Calculated properties

orthorhombic MnAg5 (Cmmm)
functional: MACE-MPA-0 (machine-learned potential)
G_H: 28.23 GPa
E_VRH: 76.36 GPa
isotropic Poisson ratio (VRH): 0.352
longitudinal sound speed in the polycrystalline material: 3.642 km s⁻¹
transverse wave speed c_T in a polycrystalline solid: 1.739 km s⁻¹
Debye temperature (elastic): 223.8 K

rhombohedral HgInAsS (R3m)
functional: r²SCAN
G_H: 22.20 GPa
E_VRH: 58.88 GPa
C11: 89.69 GPa
C12: 39.32 GPa
C13: 36.89 GPa
C33: 103.6 GPa

hexagonal TiCoGe (P6_3mc)
functional: MACE-MPA-0 (machine-learned potential)
G_H: 62.98 GPa
E_VRH: 167.1 GPa
ΔE relative to P-62m: -1.25 meV/atom
isotropic Poisson ratio (VRH): 0.327
longitudinal sound speed in the polycrystalline material: 5.897 km s⁻¹
transverse wave speed c_T in a polycrystalline solid: 2.993 km s⁻¹

orthorhombic RhAu4 (Immm)
functional: SevenNet-l3i5 (machine-learned potential)
G_H: 23.31 GPa
E_VRH: 66.42 GPa
isotropic Poisson ratio (VRH): 0.425
longitudinal sound speed in the polycrystalline material: 3.224 km s⁻¹
transverse wave speed c_T in a polycrystalline solid: 1.167 km s⁻¹
Debye temperature (elastic): 152.6 K

ScRuC2 (P4/nmm), on the lattice of ScFeC2
functional: PET-OMat-S (machine-learned potential)
G_H: 107.5 GPa
E_VRH: 293.4 GPa
C11: 519.1 GPa
C12: 353.5 GPa
C13: 233.3 GPa
C33: 591.0 GPa

tetragonal ordered Mg0.5Cd0.5Se (I-42d)
functional: r²SCAN
G_H: 16.50 GPa
E_VRH: 44.69 GPa
C11: 63.15 GPa
C12: 44.79 GPa
C13: 44.82 GPa

rhombohedral LaInSeTe (R3m)
functional: GGA-PBEsol
G_H: 17.68 GPa
E_VRH: 45.01 GPa
C11: 55.96 GPa
C12: 17.03 GPa
C13: 25.10 GPa

tetragonal Ti4AuAl3 (P4/mmm)
functional: SevenNet-l3i5 (machine-learned potential)
G_H: 39.16 GPa
E_VRH: 105.2 GPa
C11: 146.8 GPa
C12: 83.46 GPa
C13: 99.35 GPa
C33: 156.6 GPa

Fe2Co4Pd (R3m)
functional: EAM (force field)
G_H: 50.08 GPa
E_VRH: 135.6 GPa
C11: 248.4 GPa
C12: 117.2 GPa
C13: 94.87 GPa
C33: 274.9 GPa

Mo4Ag3 (Fmmm)
functional: MACE-MPA-0 (machine-learned potential)
G_H: 46.75 GPa
E_VRH: 128.7 GPa
isotropic Poisson ratio (VRH): 0.377
longitudinal sound speed in the polycrystalline material: 4.824 km s⁻¹
transverse wave speed c_T in a polycrystalline solid: 2.146 km s⁻¹
Debye temperature (elastic): 283.0 K

Li3POSe3 (Cm)
functional: SevenNet-0 (machine-learned potential)
G_H: 9.72 GPa
E_VRH: 25.58 GPa
isotropic Poisson ratio (VRH): 0.315
longitudinal sound speed in the polycrystalline material: 3.383 km s⁻¹
transverse wave speed c_T in a polycrystalline solid: 1.757 km s⁻¹
Debye temperature (elastic): 215.4 K

trigonal CoAu2Cu3Sn6 (P3m1)
functional: MACE-MPA-0 (machine-learned potential)
G_H: 26.78 GPa
E_VRH: 72.18 GPa
C11: 108.6 GPa
C12: 68.51 GPa
C13: 55.40 GPa
C33: 135.6 GPa

tetragonal AlNbC2 (P4/mmm)
functional: MACE-MPA-0 (machine-learned potential)
G_H: 95.50 GPa
E_VRH: 250.3 GPa
C11: 371.1 GPa
C12: 161.2 GPa
C13: 135.4 GPa
C33: 374.4 GPa

trigonal CoAu5Al2Bi2 (P3m1)
functional: MACE-MPA-0 (machine-learned potential)
G_H: 7.74 GPa
E_VRH: 22.37 GPa
C11: 90.34 GPa
C12: 70.48 GPa
C13: 57.38 GPa
C33: 70.70 GPa

trigonal Nb2Ti3V4 (P-3m1)
functional: SevenNet-l3i5 (machine-learned potential)
remark: doubtful: it relaxed to a cell whose proportions differ from the given one's by over 8%
G_H: 25.30 GPa
E_VRH: 71.69 GPa
C11: 182.4 GPa
C12: 129.5 GPa
C13: 131.0 GPa
C33: 153.4 GPa

CBrN (R3m), on the lattice of CIN
functional: r2SCAN+D3(BJ)
G_H: 2.66 GPa
E_VRH: 6.04 GPa
C11: 3.26 GPa
C12: 0.33 GPa
C13: -1.12 GPa

Al2O3 (P63/mmc)
functional: MACE-MPA-0+D3(BJ) (machine-learned potential)
G_H: 117.3 GPa
E_VRH: 299.7 GPa
C11: 392.0 GPa
C12: 227.7 GPa
C13: 109.9 GPa
C33: 366.5 GPa
expt.: Al2O3 (phase not stated): shear modulus = 148.2 GPa; Al2O3 (α, R-3c): Young's modulus = 390 GPa (ceramic)

hexagonal Sc4GaC2Sb (P-6m2)
functional: PET-OMat-S (machine-learned potential)
G_H: 60.70 GPa
E_VRH: 148.2 GPa
C11: 183.3 GPa
C12: 63.27 GPa
C13: 28.11 GPa
C33: 193.1 GPa

rhombohedral HgAl4As4S (R3m)
functional: PET-OMAD-S (machine-learned potential)
G_H: 31.83 GPa
E_VRH: 82.25 GPa
C11: 112.6 GPa
C12: 43.23 GPa
C13: 38.39 GPa
C33: 128.4 GPa

tetragonal BiAsO4 (I4_1/amd)
functional: MACE-MPA-0 (machine-learned potential)
G_H: 37.25 GPa
E_VRH: 99.94 GPa
C11: 175.2 GPa
C12: 28.38 GPa
C13: 80.29 GPa
C33: 266.9 GPa

orthorhombic Co3PtCu2 (Amm2)
functional: EAM (force field)
G_H: 55.99 GPa
E_VRH: 151.6 GPa
isotropic Poisson ratio (VRH): 0.353
longitudinal sound speed in the polycrystalline material: 4.562 km s⁻¹
transverse wave speed c_T in a polycrystalline solid: 2.172 km s⁻¹
Debye temperature (elastic): 321.0 K

monoclinic Pd2Pt2Ni7 (C2/m)
functional: PET-OMat-S (machine-learned potential)
G_H: 72.63 GPa
E_VRH: 194.1 GPa
isotropic Poisson ratio (VRH): 0.336
longitudinal sound speed in the polycrystalline material: 4.923 km s⁻¹
transverse wave speed c_T in a polycrystalline solid: 2.447 km s⁻¹
Debye temperature (elastic): 351.2 K

wurtzite CdSe (P6_3mc)
functional: rev-vdW-DF2
G_H: 13.27 GPa
E_VRH: 36.46 GPa
ΔE relative to the NiAs-type structure: -108.0 meV/atom
isotropic Poisson ratio (VRH): 0.374
longitudinal sound speed in the polycrystalline material: 3.473 km s⁻¹
expt.: shear modulus = 15.29 GPa (polycrystal, 295 K, from pulse-echo speeds of sound), Young's modulus = 42 GPa, Poisson's ratio = 0.38 (polycrystal, 295 K, from pulse-echo speeds of sound), longitudinal speed of sound = 3.86 km/s (single crystal, 300 K, piezoelectrically active mode)

BaSrHgPb (F-43m)
functional: r²SCAN
G_H: 19.94 GPa
E_VRH: 48.86 GPa
C11: 56.89 GPa
C12: 15.98 GPa
C44: 19.61 GPa